Computed values

1. zinc-blende ZnSe (F-43m): r2SCAN-L TO phonon at Γ 200 cm⁻¹ [experiment: zone-centre TO phonon = 209 cm⁻¹ (zincblende, 298 K)]
2. orthorhombic Ag<sub>5</sub>SbS<sub>4</sub> (Cmc2<sub>1</sub>): r2SCAN+D4 computed least direct gap 1.07 eV [experiment: band gap = 1.62 eV (stephanite, powder, diffuse reflectance spectroscopy)]
3. chalcopyrite silver gallium disulfide: GGA-PBE lattice constant a 5.774 Å, lattice constant c 10.621 Å [experiment: a = 5.758, c = 10.306 Å (chalcopyrite)]
4. cubic barium boride (Pm-3m): AM05 elastic constant C33 400 GPa, elastic constant C44 107 GPa, elastic constant C66 107 GPa
5. tetragonal AuCsI<sub>3</sub> perovskite (I4/mmm): r2SCAN-L lattice constant a 8.366 Å, lattice constant c 12.231 Å [experiment: a = 8.284, c = 12.092 Å (297 K, diffraction)]
6. monoclinic copper difluoride (P2<sub>1</sub>/c): rVV10 lattice constant a 3.370 Å, lattice constant b 4.600 Å, lattice constant c 5.379 Å, cell angle β 120.48 degrees [experiment: a = 3.302, b = 4.56, c = 5.352 Å (295 K, powder X-ray diffraction, on the paper's own axes)]
7. ulexite (NaCaB<sub>5</sub>O<sub>6</sub>(OH)<sub>6</sub>·5H<sub>2</sub>O): BLYP formation energy -1.64 eV/atom
8. rhombohedral manganese bismuth telluride (R-3m): BLYP (remark: it relaxed far from the starting structure) formation energy -0.19 eV/atom
9. CeNiC2 (Amm2): BEEF-vdW volume 13.5 Å³/atom
10. hafnium nickel stannide half-Heusler: optB86b-vdW computed band gap 0.39 eV [experiment: band gap = 0.49 eV (roughly, above 200 K, from the activation of conduction, on a single crystal)]
11. CaCl2-type calcium dibromide (Pnnm): vdW-DF2 formation energy -2.20 eV/atom [experiment: formation enthalpy = -682.8 kJ/mol]
12. alpha-potassium lutetium double tungstate: revPBE (remark: the highest of several in any direction) LO phonon at Γ 899 cm⁻¹